Compound	Space group	System	Theory	Remark	Result	expt.
Cd3MgSe4	P-4m2	-	DFT-PBEsol	-	volume 27.6 Å³ per atom	-
GaPd6W	P4/mmm	under biaxial strain of -1% in the (100) plane	MACE-MPA-0 (machine-learned potential)	-	E(ε) − E(0) 2.428 meV atom⁻¹; ⟨σ∥⟩ (tension positive) -2.621 GPa	-
ZnCu2GeS2Se2	Fmm2	-	DFT-r2SCAN	-	unit cell dimension a 7.621 Å; b-axis length 7.725 Å; cell parameter along the c axis 10.92 Å; theoretical density 5.033 g/cc; average nearest-neighbour interatomic distance 2.312 Å	-
Sc2CsRbS4	P-6m2	-	TM	-	hole effective mass (harmonic mean over directions) 0.623 m_e	-
Rh2CrS4	Fd-3m	-	DFT-PBEsol	doubtful: the average over energy may be far from the value at the Fermi level itself, and can even change the other way	density of states N(E) averaged over approximately EF ± 0.4 eV 0.616 states/eV per atom	-
Zn8S6TeSe	Pm	-	Stillinger-Weber (force field)	-	compression modulus 90 GPa	-
CdRbCl2Br	P4/mmm	uniaxial [001] strain of +2%	r2SCAN+D3(BJ)	-	volume 29.7 Å³ per atom	-
S	C2/c	at 2 GPa	PET-OMAD-S+D3(BJ) (machine-learned potential)	doubtful: it relaxed to a cell whose proportions differ from the given one's by over 8%	volume 19.9 Å³ per atom	S (Fddd) at ambient pressure: volume 25.76 Å³/atom (298 K, diffraction)
Al2Ga3InAs2Sb4	P1	uniaxial [010] strain of +2%	DFT-PBEsol	-	volume 27.9 Å³ per atom	-
La3Cu	Pnma	-	PET-OMat-S (machine-learned potential)	-	compression modulus 29 GPa	-
Al3RuTa2	P63/mmc	-	MACE-MPA-0 (machine-learned potential)	-	C44 95.93 GPa; Poisson's ratio (Voigt–Reuss–Hill average) 0.302; vL (polycrystal) 5.493 km s⁻¹; aggregate shear-wave velocity VS 2.926 km s⁻¹; Debye temperature from elastic wave velocities 390.1 K	-
Al4Pd5Mg	P4/mmm	-	DFT-r2SCAN	-	volume 14.6 Å³ per atom	-
GaCr	Fd-3m	-	r2SCAN+rVV10	-	volume 14.2 Å³ per atom	GaCr (R-3m): volume 13.78 Å³/atom (diffraction)
Ni2PtMn	P4/mmm	-	PBEsol+DMFT	-	max. long-lived d moment (PM state) 3.576 μ_B; max. instantaneous d moment 3.737 μ_B	-
CdMg3O4	Pmmm	-	PBEsol+SOC	-	calculated band gap 1.80 eV	-
NiRhCo6	Pmm2	-	MACE-MPA-0 (machine-learned potential)	-	arithmetic mean of the Voigt and Reuss shear moduli 94.10 GPa; E_VRH 244.9 GPa; Poisson's ratio (Voigt–Reuss–Hill average) 0.301; vL (polycrystal) 5.952 km s⁻¹; aggregate shear-wave velocity VS 3.173 km s⁻¹; Debye temperature from elastic wave velocities 468.4 K	-